At the r2SCAN level, InGaAl2P4 (space group Pm) (+0.75% uniaxial strain along [010]) shows a mean atomic volume of 21.7 A^3/atom. At the PET-OMat-S (machine-learned potential) level, Ni3Ag3GaBi (space group Pmm2) (at 5 GPa) shows a mean atomic volume of 15.8 A^3/atom. At the PBE+D3(BJ) level, BiSbSe2Te (space group C2/m) (-3% uniaxial strain along [001]) shows a mean atomic volume of 28.7 A^3/atom. At the Stillinger-Weber (force field) level, Hg<sub>2</sub>ZnTe<sub>3</sub> (space group #44) (-0.75% uniaxial strain along [100]) shows a mean atomic volume of 31.7 A^3/atom. According to LDA, AlB<sub>2</sub>N<sub>3</sub> (space group #8) (+1.2% biaxial strain in the (001) plane) has a mean atomic volume of 8.8 A^3/atom. According to rigid-ion Morse (force field), cubic STO (space group #221) (-1% uniaxial strain along [110]) has a mean atomic volume of 12.0 A^3/atom. Experiment gives unstrained SrTiO3 (Pm-3m) a volume of 11.91 Å³/atom (diffraction). At the PBE level, WMo (space group Cmmm) (+0.75% biaxial strain in the (010) plane) shows a mean atomic volume of 16.1 A^3/atom. According to PBE+D3(BJ), PrBiTe<sub>2</sub>Cl<sub>2</sub> (space group #99) has a mean atomic volume of 27.3 A^3/atom. At the PBEsol level, Cd<sub>2</sub>MgSe<sub>3</sub> (space group #119) shows a mean atomic volume of 27.5 A^3/atom. According to PET-OMat-S (machine-learned potential), V<sub>4</sub>C<sub>3</sub>N (space group #221) has a mean atomic volume of 9.0 A^3/atom. At the PET-MAD-S 1.6 (machine-learned potential) level, ZrSi<sub>3</sub>C<sub>4</sub> (space group #156) shows a mean atomic volume of 11.8 A^3/atom. At the PBE level, BaAg<sub>2</sub>TiTe<sub>4</sub> (space group #35) (at 4 GPa) shows a mean atomic volume of 29.4 A^3/atom. At the r2SCAN level, dicopper tin trisulfide (space group #8) (+2% uniaxial strain along [100]) shows a mean atomic volume of 20.2 A^3/atom. In experiments on unstrained Cu2SnS3 (Cc), the volume is 20.06 Å³/atom (293 K, diffraction). According to PBEsol, BaMgZrTiO<sub>6</sub> (space group #216) has a mean atomic volume of 12.9 A^3/atom. At the PBE+D3(BJ) level, SbGaSe<sub>2</sub>Te (space group #8) shows a mean atomic volume of 25.5 A^3/atom. At the PBE level, Sr<sub>3</sub>HfTi<sub>2</sub>O<sub>9</sub> (space group #123) (at 4 GPa) shows a mean atomic volume of 12.7 A^3/atom. According to PBE, high-temperature hexagonal CsCuCl3 (space group P63/mmc) (at 1 GPa) has a mean atomic volume of 26.6 A^3/atom. When CsCuCl3 (P6122) at ambient pressure is measured, the volume is 26.94 Å³/atom (diffraction). At the PBE level, ZrWSi<sub>4</sub> (space group #38) shows a mean atomic volume of 15.4 A^3/atom. At the LDA level, L12 La3In (space group Pm-3m) shows a mean atomic volume of 30.5 A^3/atom. In experiments on La3In (Pm-3m), the volume is 32.88 Å³/atom (diffraction). According to PET-OMat-S (machine-learned potential), double perovskite barium manganese tungstate (space group #225) has a mean atomic volume of 14.5 A^3/atom. According to PBE+U, LiNi<sub>2</sub>Cu<sub>3</sub>F<sub>12</sub> (space group #65) has a mean atomic volume of 11.5 A^3/atom. At the PET-OMat-S+D3(BJ) (machine-learned potential) level, MgCd2Te3 (space group P3m1) shows a mean atomic volume of 34.1 A^3/atom. According to PBE, ordered ScTa<sub>0.5</sub>Nb<sub>0.5</sub>N<sub>2</sub> (space group #156) (+1.2% biaxial strain in the (11-20) plane) has a mean atomic volume of 11.2 A^3/atom. At the r2SCAN level, ZrSi<sub>5</sub>N<sub>8</sub> (space group #166) shows a mean atomic volume of 9.2 A^3/atom. At the MACE-MPA-0 (machine-learned potential) level, Fe<sub>3</sub>CoNi<sub>8</sub> (space group #47) shows a mean atomic volume of 11.2 A^3/atom. At the PET-OMat-S (machine-learned potential) level, Ti<sub>3</sub>TaSi<sub>8</sub> (space group #8) shows a mean atomic volume of 14.6 A^3/atom. According to rSCAN, B2 TiRu (space group #221) has a mean atomic volume of 14.4 A^3/atom. In the lab, it shows a volume of 14.42 Å³/atom (diffraction). At the optB88-vdW level, Ru<sub>4</sub>Ge<sub>3</sub>C (space group #146) shows a mean atomic volume of 14.1 A^3/atom. At the PBEsol level, stannite Cu2ZnGeS4 (space group I-42m) shows a mean atomic volume of 18.1 A^3/atom. At the rigid-ion Morse (force field) level, β-quartz GeO2 (space group P6222) (at 12 GPa) (remark: doubtful: it relaxed to a cell whose proportions differ from the given one's by over 8%) shows a mean atomic volume of 15.6 A^3/atom. In the lab, GeO2 (P42/mnm) at ambient pressure shows a volume of 9.26 Å³/atom (diffraction). At the PBE+D3(BJ) level, BeHgZn2Te4 (beryllium mercury zinc telluride) (space group No. 5) (+2.4% biaxial strain in the (001) plane) shows a mean atomic volume of 29.7 A^3/atom. At the PET-OMat-S (machine-learned potential) level, TaRuRhAl (space group #99) shows a mean atomic volume of 14.8 A^3/atom.